Simulation summary

Calculations on trigonal Ba1 P2 S8 Ti1 in P-3, #147 (+4.5% isotropic strain within the (0001) plane) with r2SCAN+D3(BJ)-ATM (remark: doubtful) yield a mean electronic relative permittivity of 8.629 and a long-wavelength refractive index (mean over directions) of 2.938.

Calculations on CsAg2ScP2O8 in P-3m1 with WC (remark: doubtful: it includes the strain energy of another functional's geometry) yield a formation energy of -2.02 eV/atom.

Calculations on cubic ordered Cs0.5Rb0.5VN2 in F-43m, #216 with SCAN yield a formation energy of -0.97 eV/atom.

With HSE06+D3, we obtain for monoclinic SeOF2 (seleninyl difluoride) in P2_1/m, #11 (4 GPa) (remark: without LO-TO splitting) a highest zone-center phonon frequency of 1050 cm-1.

With PBEsol, we obtain for KRbMgZn2Se4 in Cm a lowest optical phonon at the zone centre (negative if imaginary) of 57.04 cm⁻¹, a mean electronic relative permittivity of 5.414 and a long-wavelength refractive index (mean over directions) of 2.327.

With rVV10, we obtain for Ge2S3Te in Pmn21 (on the lattice of Sn2S3Te) a mean distance to the nearest neighbour of 2.480 Å and a mean distance from the Ge site to its 6 nearest neighbours of 2.689 Å.

With HISS, we obtain for trigonal Ni1 Se1 Te1 in P3m1, #156 a density of states within about 0.2 eV of the Fermi level of 0.296 states/eV per atom and a mean Fermi velocity of 6.200 10⁵ m/s.

With r2SCAN+D3(BJ), we obtain for Rb2GaScO4 in P2/m a static dielectric constant of 16.1.

Calculations on Sn3VS7Te in P3m1 (on the lattice of Sn3ZrS7Te) with rVV10 yield a mean distance to the nearest neighbour of 2.613 Å and a mean distance from the V site to its 3 nearest neighbours of 2.394 Å.

When BP (F-43m) is measured, the formation enthalpy is -115 kJ/mol (give or take 0.024, from β-rhombohedral boron and white phosphorus, at 298 K, by fluorine combustion calorimetry). With PET-OMat-S (machine-learned potential), we obtain for BP in R-3m a formation energy of -0.33 eV/atom.

With PET-MAD-S 1.6 (machine-learned potential), we obtain for HfFeIrIn in F-43m a volume of 15.9 Å³/atom.

Calculations on cubic Cu1 Mg1 Rh1 Sc1 in F-43m, #216 with HSE06 yield a volume of 16.1 Å³/atom.

In the lab, WS2 (R3m) shows a volume of 17.74 Å³/atom (diffraction). With rVV10, we obtain for rhombohedral tungsten(IV) sulfide a volume of 18.6 Å³/atom.

Calculations on Zr2PdPt3Al2 in P3m1 with r2SCAN+SOC yield a volume of 17.1 Å³/atom.

Calculations on orthorhombic S1 Sb3 Sc4 in Cmmm, #65 with r²SCAN yield a density of 5.094 g/cm³, a mean distance to the nearest neighbour of 2.819 Å, a lattice constant a of 8.128 Å, a lattice constant b of 11.45 Å, a lattice constant c of 4.042 Å and a mean distance from the Sb site to its 6 nearest neighbours of 2.894 Å.

Calculations on triclinic In2 S1 Sn1 Te4 in P1, #1 with r²SCAN (remark: doubtful: it relaxed to a cell whose proportions differ from the given one's by over 8%) yield a longitudinal speed of sound in a polycrystal of 2.219 km/s, a transverse speed of sound in a polycrystal of 1.248 km/s and an elastic Debye temperature of 121.3 K.